Calculations on a neutral Al interstitial in InAlSb2 (space group Pm) (48-atom cell) with r²SCAN+SOC yield a calculated maximum bandgap in the neighbourhood of the Fermi energy of 0.780 eV and a calculated energy gap between occupied and unoccupied states of 0.000 eV.
Calculations on BeSb2 (space group C2/c) with r²SCAN0 yield a calculated maximum bandgap in the neighbourhood of the Fermi energy of 1.394 eV and a calculated energy gap between occupied and unoccupied states of 1.394 eV.
With r²SCAN+D3(BJ)-ATM, we obtain for a neutral Sb-on-Bi antisite in Li2BiSbTe4 (space group P2/m) (32-atom cell) a calculated maximum bandgap in the neighbourhood of the Fermi energy of 1.087 eV and a calculated energy gap between occupied and unoccupied states of 1.087 eV.
With LDA, we obtain for WMo3S3Te5 (space group Pm) a calculated maximum bandgap in the neighbourhood of the Fermi energy of 0.701 eV and a calculated energy gap between occupied and unoccupied states of 0.701 eV.
Calculations on a neutral V_In center (site 2 of 3) in In2GaN3 (space group P-4m2) (48-atom supercell) with r²SCANh yield a calculated maximum bandgap in the neighbourhood of the Fermi energy of 0.690 eV, a calculated energy gap between occupied and unoccupied states of 0.690 eV, a total spin moment per cell of 3 Bohr magnetons and a largest single-site spin moment (m_max) of 0.750 Bohr magnetons.
With optB88-vdW, we obtain for P substituting for Sb in paraelectric SbSI (space group Pnma) (1 in 8) a calculated maximum bandgap in the neighbourhood of the Fermi energy of 1.587 eV and a calculated energy gap between occupied and unoccupied states of 1.587 eV. As measured, undoped SbSI (Pnma) has a band gap of 1.88 eV.
Calculations on a vanadium substitutional on tin in chalcopyrite ZnSnAs2 (space group I-42d) (1 of 8 replaced) with HSE06 (remark: doubtful) yield a calculated maximum bandgap in the neighbourhood of the Fermi energy of 0.535 eV. As measured, undoped ZnSnAs2 (I-42d) has a band gap of 0.67 eV.
Calculations on Mg2Cd2ZnTe5 (space group Cm) with DSH yield a calculated maximum bandgap in the neighbourhood of the Fermi energy of 2.332 eV and a calculated energy gap between occupied and unoccupied states of 2.332 eV.
With HSE06, we obtain for CdRh2O4 (space group I41/amd) a calculated maximum bandgap in the neighbourhood of the Fermi energy of 2.762 eV and a calculated energy gap between occupied and unoccupied states of 2.762 eV.
Calculations on Lu substituting for Ba (8-fold site) in Ba6Ni5O15 (space group R32) (1 in 6) with MS1 yield a calculated maximum bandgap in the neighbourhood of the Fermi energy of 0.875 eV and a calculated energy gap between occupied and unoccupied states of 0.875 eV.
Calculations on Si substituting for O in rock-salt BaO (space group Fm-3m) (12.5% Si) with HSE06 yield a calculated maximum bandgap in the neighbourhood of the Fermi energy of 0.739 eV, a calculated energy gap between occupied and unoccupied states of 0.000 eV, a total spin moment per cell of 2 Bohr magnetons and a largest single-site spin moment (m_max) of 0.504 Bohr magnetons. Experimentally, undoped BaO (Fm-3m) has a band gap of 4.2 eV (single crystal).
With HSE12, we obtain for KSn2I5 (space group Fmmm) a calculated maximum bandgap in the neighbourhood of the Fermi energy of 2.317 eV and a calculated energy gap between occupied and unoccupied states of 2.317 eV.